DFT results

At the HSE06 hybrid DFT level, ScRh3 (#194) shows a formation energy of -0.76 eV per atom. Experimentally, ScRh3 (Pm-3m) has a formation enthalpy of -207 kJ/mol (give or take 0.015, by direct synthesis calorimetry). At the PET-OMat-S+D3(BJ) (machine-learned potential) level, Ga2TeS (#164) (+6.75% shear strain between [1-100] and [0001]) shows a strain energy of 1.526 meV atom⁻¹ and a shearing stress of -0.016 GPa. According to r²SCAN+SOC, SnFe3Ge2 (#191) (-1.5% uniaxial strain along [11-20]) has a total magnetic moment per atom of 1.09 μB/atom. At the DFT (PBEsol) level, Hf2MnIr (#225) shows a Voigt-Reuss-Hill Poisson ratio ν_VRH of 0.306, a longitudinal wave velocity of the polycrystalline aggregate of 4.624 km s⁻¹, a transverse wave speed cT in a polycrystalline solid of 2.443 km s⁻¹ and a Debye temperature ΘD from the average sound velocity of 322.3 K.